Computed values

Q: What does DFT-PBE give for CoCuY2 in Fm-3m, No. 225?
A: The density is 6.28 g/cm3, the energy above the convex hull of competing phases is 55 meV atom⁻¹, the cohesive energy is 4.41 eV/atom and the density of states at the Fermi level is 0.72 per eV per atom.

Q: What does r2SCAN+rVV10 give for LiYCdTe3 in R3m?
A: The formation energy per atom is -1.16 eV/atom.

Q: What does DFT (r2SCAN) give for NaAcTcO4 in Aem2?
A: The maximum on-site magnetic moment is 1.47 μ_B, the net magnetization is 0.00 T and the FM stabilisation energy against the most favourable competing order is -223 meV per magnetic atom.

Task: estimate the hybrid DFT (HSE06) result for Br3RbTl in P-1, No. 2.
Answer: computed bandgap energy 2.71 eV

Q: What does r2SCAN+rVV10 give for LuScTe4Zn in C2/m, No. 12?
A: The density is 6.20 g/cm3, the energy above the convex hull of competing phases is 68 meV atom⁻¹ and the cohesive energy is 4.08 eV/atom.

Q: What does DFT (r2SCAN) give for InSCl in P21/m?
A: The density is 3.86 g/cm3, the energy above the convex hull of competing phases is 33 meV atom⁻¹ and the cohesive energy is 3.24 eV/atom.

Q: What does DFT (r2SCAN) give for Ge2NiY in Cmcm, No. 63?
A: The V/N is 17.6 Å3/atom.

Q: What does r2SCAN+rVV10 give for NaMgF3 in Cmcm?
A: The density is 3.22 g/cm3, the energy above the convex hull of competing phases is 26 meV atom⁻¹ and the cohesive energy is 4.64 eV/atom.
Measurements on NaMgF3 (neighborite, Pnma) find a density of 3.06 g/cm³ (calculated from lattice constants, X-ray cell).

Q: What does DFT (r2SCAN) give for Ba5P2Br4 in C2/m?
A: The modulus of rigidity is 11 GPa and the Young's modulus is 27 GPa.

Task: estimate the DFT (r2SCAN) result for MnNiO6Sr2 in P-3m1, No. 164.
Answer: formation energy per atom -2.26 eV/atom

Task: estimate the DD-RSH-CAM with spin-orbit coupling result for Be2MgSe4Zn in I-4, No. 82.
Answer: computed DD-RSH-CAM minimum direct gap minus fundamental gap 0.00 eV

Q: What does DFT (r2SCAN) give for AlGd2Re2 in Immm, No. 71?
A: The maximum on-site magnetic moment is 7.12 μ_B, the net magnetization is 1.54 T, the abs(P(EF)) is 7 % and the FM stabilisation energy against the most favourable competing order is 5 meV per magnetic atom.

Task: estimate the DFT (r2SCAN) result for Pb2PtO6 in Pnnm.
Answer: V/N 15.2 Å3/atom

Q: What does PBE+D3 give for BCl2GaH4 in P2_1/m, No. 11?
A: The lattice energy UL is 56.0 kJ/mol.

Q: What does r2SCAN+rVV10 give for NPaS in P2_13, No. 198 (spin-unpolarized)?
A: The modulus of rigidity is 43.7 GPa and the Young's modulus is 118 GPa.

Q: What does DFT (r2SCAN) give for Be2GaPTe2 in P3m1, No. 156?
A: The V/N is 21.8 Å3/atom.

Q: What does r2SCAN+U give for MnO3V in Cc, No. 9?
A: The computed bandgap energy is 0.42 eV.

Q: What does r2SCAN+rVV10 give for CaCl6Cs2Sn in Fm-3m, No. 225?
A: The density is 3.25 g/cm3, the energy above the convex hull of competing phases is 30 meV atom⁻¹ and the cohesive energy is 3.69 eV/atom.

Q: What does r2SCAN+rVV10 give for CsRb2Br3 in I4/mmm?
A: The formation energy per atom is -1.98 eV/atom.

Task: estimate the hybrid DFT (HSE06) result for ILuO4Y2 in Amm2, No. 38.
Answer: formation energy per atom -3.37 eV/atom

Task: estimate the r2SCAN+U+rVV10 result for Cl8Fe3 in P-3, No. 147.
Answer: V/N 26.5 Å3/atom

Q: What does DFT (r2SCAN) give for CsSc(SO4)2 in P-3m1?
A: The density is 2.99 g/cm3, the energy above the convex hull of competing phases is 8 meV atom⁻¹ and the cohesive energy is 5.00 eV/atom.
Measurements on CsSc(SO4)2 (trigonal, anhydrous alum type, P321) find a density of 3.065 g/cm³ (293 K, pycnometry).

Q: What does r2SCAN+rVV10 give for Mg2SiS4 in I-42m?
A: The density is 2.11 g/cm3, the energy above the convex hull of competing phases is 70 meV atom⁻¹ and the cohesive energy is 4.23 eV/atom.

Task: estimate the r2SCAN+U result for Cs3NiO2(CO3) in P-1.
Answer: computed bandgap energy 1.58 eV

Task: estimate the r2SCAN+rVV10 result for HfHgN2 in R-3m, No. 166.
Answer: net magnetic moment μ 0.00 Bohr magnetons per atom

Task: estimate the r2SCAN+rVV10 result for AsMn4NaTe3 in P4mm, No. 99.
Answer: V/N 28.3 Å3/atom

Task: estimate the PBE+D3 result for Cl6O4S5 in C2, No. 5.
Answer: V/N 22.7 Å3/atom

Q: What does DFT (r2SCAN) give for honeycomb sodium iridate?
A: The formation energy per atom is -1.37 eV/atom.

Task: estimate the DFT (r2SCAN) result for S2SnTa in P6_3/mmc, No. 194.
Answer: V/N 21.0 Å3/atom
When S2SnTa (P63/mmc) is measured, the volume is 20.49 Å³/atom (diffraction).

Task: estimate the r2SCAN+rVV10 result for CsKNb2Se6 in Cm, No. 8.
Answer: V/N 28.8 Å3/atom

Q: What does DFT (r2SCAN) give for Mn4Fe5Co6Si5 in I-4?
A: The formation energy per atom is -0.34 eV/atom.

Task: estimate the DFT (r2SCAN) result for N4Si2W in P-6m2, No. 187.
Answer: V/N 11.3 Å3/atom